crystal & symmetry & functional & remark & result & lab value \\
\hline
rock-salt TiC & - & GFN1-xTB (tight binding) & - & V/N 9.8 Å³ per atom & volume 10.13 Å³/atom (diffraction) \\
Al2 As3 Ga2 Sb1 & R3m & PBEsol & doubtful: it includes the strain energy of another functional's geometry & formation energy per atom -0.29 eV per atom & - \\